Calculated properties

At the DFT (r2SCAN) level, LiHf2TaN4 (space group P4/mmm) shows a D_calc of 11.71 g/cm3, an energy relative to competing phases of 65 meV per atom, a cohesive energy Ec of 6.79 eV/atom and a DOS at EF of 0.16 per eV per atom.
At the HSE06+D3 level, MoSe4W (space group Pmma) shows a calculated min. direct gap of 1.82 eV, a calculated band-gap energy (incl. SOC) of 1.25 eV, a D_calc of 8.59 g/cm3 and an energy relative to competing phases of 13 meV per atom. Experimentally, Mo0.5W0.5Se2 (monolayer, P63/mmc) has an optical gap of 1.57 eV (monolayer, 300 K, photoluminescence). Experimentally, MoSe4W (alloy, P63/mmc) has a smallest direct gap of 1.6 eV (80 K, reflectance).
At the DFT (r2SCAN) level, B2NiTa (space group Cmcm) (remark: the magnetic order is undecided) shows a net magnetization of 0.00 μ_B/atom.
At the DFT (r2SCAN) level, BaYHO2 (space group P4/mmm) shows a mean atomic volume of 16.4 A^3/atom.
According to DFT (r2SCAN), B3BaN3Pd2RhSr2 (space group P-4m2) has a formation energy from the elements of -0.95 eV/atom.
According to DFT (r2SCAN), Ge2O6Si (space group Ibam) has a D_calc of 3.30 g/cm3, an energy relative to competing phases of 76 meV per atom and a cohesive energy Ec of 5.42 eV/atom.
According to r²SCAN+rVV10, Sb3AsTe6 (space group P21/m) has a D_calc of 5.96 g/cm3, an energy relative to competing phases of 42 meV per atom and a cohesive energy Ec of 2.70 eV/atom.
At the DFT (r2SCAN) level, AlCMn2 (space group P63/mmc) shows a formation energy from the elements of -0.20 eV/atom.
According to r²SCAN+rVV10, S2Sr3Te (space group P-3m1) has a modulus of rigidity (G) of 31 GPa and a Young's modulus of 76 GPa.
At the DFT (r2SCAN) level, the (010) surface plane of HfSeSi3Ti (space group Cmcm) shows a γ_surf of 0.09 J/m^2.
According to DFT (r2SCAN), the (010) surface plane of CuIn36NaNi17Sn5 (space group P1) (remark: on the NaIn3 side of (010), C next to Ni, O to In and Na) has a DFT-r2SCAN reaction barrier for CO2 dissociation starting from the free molecule and clean surface of 0.19 eV, a r2SCAN activation energy for dissociation of adsorbed CO2 of 0.73 eV, an ETS(CO2 dissociation, r²SCAN) of 0.19 eV and an EFS(CO2 dissociation, adjacent fragments, r²SCAN) of -0.68 eV.
According to r²SCAN+rVV10, the (11-20) surface plane of B6Ba6BiO18Sc (space group R-3) (remark: about 2.1 eV more on a face of like energy) has an IE (semilocal DFT) of 3.41 eV and a CBM depth below vacuum (semi-local functional) of -0.95 eV.